Computed values

[LDA] WHfN₂ (space group #187): density of states within about 0.2 eV of the Fermi level = 0.181 states/eV per atom, mean Fermi velocity = 2.850 10⁵ m/s
[r2SCAN] B1 hafnium carbide: density of states within about 0.2 eV of the Fermi level = 0.118 states/eV per atom, shear modulus (Hill average) = 200.2 GPa, Young's modulus (Hill average) = 475.5 GPa, elastic constant C11 = 538.6 GPa, elastic constant C12 = 110.9 GPa, elastic constant C44 = 191.6 GPa [experiment: shear modulus 179 GPa (ceramic, 298 K, self-bonded sintered compact), Young's modulus 410 GPa (reference value at or below room temperature), C11 500 GPa, C12 114 GPa (B1 NaCl, 298 K), C44 180 GPa]
[PBE] Zn₂Pd₂Y₃Li (space group #166): density of states within about 0.2 eV of the Fermi level = 1.049 states/eV per atom
[PBE] Fe₄ZrBaP₄ (space group #12), -0.8% equibiaxial strain in (100): density of states within about 0.2 eV of the Fermi level = 0.653 states/eV per atom, energy relative to the unstrained cell = 0.873 meV/atom, mean in-plane stress, positive in tension = -1.049 GPa
[AM05] PtNi₃ (space group #221), lattice parameters set to Ni₃Fe values: density of states within about 0.2 eV of the Fermi level = 1.716 states/eV per atom, spin polarisation near the Fermi level = -38.55 %, largest spin moment on one atom = 0.448 μB
[r2SCAN] Co₂RuTa (space group #123): density of states within about 0.2 eV of the Fermi level = 0.901 states/eV per atom, mean Fermi velocity = 3.437 10⁵ m/s
[WC] WTa₂CN₂ (space group #6): density of states within about 0.2 eV of the Fermi level = 0.151 states/eV per atom
[PBEsol] IrScSi₃ (space group #107), lattice parameters set to LaIrSi₃ values: density of states within about 0.2 eV of the Fermi level = 0.314 states/eV per atom
[PBEsol] WReO6, sheet, +0.5% biaxial strain in its plane (remark: doubtful): density of states within about 0.2 eV of the Fermi level = 0.242 states/eV per atom
[PBEsol] NbTi₃HfN₅ (space group #160): density of states within about 0.2 eV of the Fermi level = 0.388 states/eV per atom
[WC] PbGaY (space group #189) (remark: doubtful): density of states within about 0.2 eV of the Fermi level = 0.523 states/eV per atom
[PBE] manganese disulfide (MnS₂) (space group #58), -1.5% uniaxial deformation along [100]: density of states within about 0.2 eV of the Fermi level = 0.244 states/eV per atom, largest spin moment on one atom = 1.299 μB [experiment: unstrained MnS2 (pyrite, Pa-3): ordered moment 5 μB (for Mn)]
[LDA] Ag₂B₃ (space group #194), lattice parameters set to Ru₂B₃ values (remark: doubtful): density of states within about 0.2 eV of the Fermi level = 0.265 states/eV per atom
[PBEsol] NbTiHfN₃ (space group #107), +1% uniaxial deformation along [110]: density of states within about 0.2 eV of the Fermi level = 0.386 states/eV per atom, energy relative to the unstrained cell = 1.752 meV/atom, uniaxial stress, positive in tension = 5.901 GPa
[WC] Hg₂SrAs₂ (space group #164): density of states within about 0.2 eV of the Fermi level = 0.078 states/eV per atom
[r2SCAN] scandium dihydride (ScH₂) (space group #225), lattice parameters set to LuH₂ values: density of states within about 0.2 eV of the Fermi level = 0.261 states/eV per atom, mean Fermi velocity = 5.301 10⁵ m/s
[PBE] Mo₄WAs₃P₂ (space group #8), +1% equibiaxial strain in (010): density of states within about 0.2 eV of the Fermi level = 0.459 states/eV per atom, energy relative to the unstrained cell = 3.619 meV/atom, mean in-plane stress, positive in tension = 3.887 GPa
[PW91] Sn₂CuMgH₆ (space group #38): density of states within about 0.2 eV of the Fermi level = 0.142 states/eV per atom
[PBEsol] SnSi₂CGe₂ (space group #44): density of states within about 0.2 eV of the Fermi level = 0.244 states/eV per atom
[LDA] manganese aluminum (MnAl) (space group #221) (remark: doubtful): density of states within about 0.2 eV of the Fermi level = 1.053 states/eV per atom, mean Fermi velocity = 2.644 10⁵ m/s, spin polarisation near the Fermi level = -81.42 %
[r2SCAN+rVV10] VTa₂CN₂ (space group #38): density of states within about 0.2 eV of the Fermi level = 0.182 states/eV per atom
[r2SCAN] face-centered cubic palladium: density of states within about 0.2 eV of the Fermi level = 2.017 states/eV per atom, mean Fermi velocity = 2.990 10⁵ m/s
[LDA] MoTi₃Si₃Ge (space group #6): density of states within about 0.2 eV of the Fermi level = 0.601 states/eV per atom
[LDA] RuCo₂Si₆ (space group #164): density of states within about 0.2 eV of the Fermi level = 0.342 states/eV per atom
[r2SCAN] ZrHfSe₂Te₂ (space group #6): density of states within about 0.2 eV of the Fermi level = 0.154 states/eV per atom
[LDA] Co₆WTi (space group #123), (001) biaxial strain, ε_∥ = +2.25%, ε_⊥ = 0: density of states within about 0.2 eV of the Fermi level = 1.110 states/eV per atom
[PBE] V₂Se₅ (space group #139), at a pressure of 2 GPa: density of states within about 0.2 eV of the Fermi level = 0.696 states/eV per atom
[r2SCAN] MoNbSe₂Te₂ (space group #187), at a pressure of 4.5 GPa (remark: doubtful: the average over energy may be far from the value at the Fermi level itself, and can even change the other way): density of states within about 0.2 eV of the Fermi level = 0.797 states/eV per atom
[PBE] Cu₃Co₂ (space group #166), +0.5% equibiaxial strain in (0001): density of states within about 0.2 eV of the Fermi level = 0.871 states/eV per atom, spin polarisation near the Fermi level = -61.33 %, largest spin moment on one atom = 1.668 μB, energy relative to the unstrained cell = 0.685 meV/atom, mean in-plane stress, positive in tension = 1.817 GPa
[PBEsol] CoLi₆As₂ (space group #189) (remark: doubtful): density of states within about 0.2 eV of the Fermi level = 0.519 states/eV per atom
[PBE] Cd₂SSe (space group #166), +1.6% equibiaxial strain in (0001) (remark: doubtful: the average over energy may be far from the value at the Fermi level itself, and can even change the other way): density of states within about 0.2 eV of the Fermi level = 0.112 states/eV per atom
[PBE] Mn₂CaAs₂ (space group #164), +2% equibiaxial strain in (0001) (remark: doubtful): density of states within about 0.2 eV of the Fermi level = 0.178 states/eV per atom